First-principles data

| Compound | Space group | Method | Volume [Å³/atom] | measured |
|---|---|---|---|---|
| BeB₂C₂ | P-4m2, no. 115 | PBE | 6 | - |
| TcFe₂NiO₆ | R32, no. 155 | r2SCAN+U | 10 | - |
| AuNa₂CsS₂ | I4mm, no. 107 | HSE06 | 30 | - |
| NiSrF₆ | R-3m, no. 166 | PBE | 13 | volume 12.02 Å³/atom (diffraction) |
| CdLi₂Ge | P4/nmm, no. 129 | r2SCAN | 17 | - |
| AgNa₃S₂ | Ibam, no. 72 | r2SCAN+rVV10 | 23 | volume 23.06 Å³/atom (diffraction) |
| V₂Y₂CaO₈ | P-42₁m, no. 113 | r2SCAN+U | 13 | - |
| GdCoGa | Pnma | r2SCAN | 18 | volume 18.45 Å³/atom (diffraction) |